First-principles data

## TaMoCo6 (P4/mmm), +4.5% biaxial strain in the (001) plane, other dimensions held
MACE-MPA-0 (machine-learned potential) results
energy difference ΔE with respect to the unstrained lattice: 68.53 meV/atom
mean biaxial stress (tension positive): 18.27 GPa

## HfZrN (Cmmm), +2% uniaxial strain along [010]
PET-OMat-S (machine-learned potential) results
energy difference ΔE with respect to the unstrained lattice: 4.333 meV/atom
uniaxial stress σ (positive in tension): 4.401 GPa

## Sb2STe2 (Cm)
revTPSS results
remark: doubtful: the gap is so narrow that the bands may be inverted
reciprocal of the direction-averaged inverse hole effective mass: 0.255 m₀

## cubic perovskite BaNbO3, +1.5% uniaxial strain along [110]
r2SCAN results
cell volume per atom: 13.9 Å³/atom
experimental value: unstrained BaNbO3 (Pm-3m): volume = 13.18 Å³/atom (diffraction)

## Pb2ZrTiO6 (P4/mmm)
HSE06 results
theoretical min. direct gap: 3.320 eV

## LiIn (Pm-3m), on the lattice of RhIn
PBE results
electronic DOS in a window of about ±0.2 eV centered on the Fermi energy: 0.258 states/eV per atom
average vF: 12.80 10⁵ m/s
shear modulus (VRH average): 31.86 GPa
E_VRH: 81.43 GPa
elastic modulus C11: 80.38 GPa
elastic modulus C12: 51.51 GPa

## GeSi5N8 (R-3m), +0.8% biaxial strain in the (0001) plane
HSE06@PBE results
theoretical energy band gap: 3.50 eV

## Ga4PAs3 (Pc), +3% biaxial strain in the (010) plane, other dimensions held
PBE0 results
theoretical energy band gap: 1.78 eV
experimental value: Ga4PAs3 (alloy, F-43m): band gap = 1.72 eV (film, photoluminescence)

## TaSbO5 (Cmcm), at 3 GPa
HSE06@PBE results
theoretical min. direct gap: 3.229 eV

## In3Ga2Sb5 (R3m), -1% biaxial strain in the (0001) plane
PBEsol results
(0001) out-of-plane strain: 0.594 %

## ZnTiO3 (R3c), on the lattice of ZnZrO3
LAK results
theoretical energy band gap: 3.52 eV
experimental value: unstrained ZnTiO3 (R-3): band gap = 3.1 eV

## ScAg2Al (Fm-3m)
revTPSS results
E_form: -0.34 eV/atom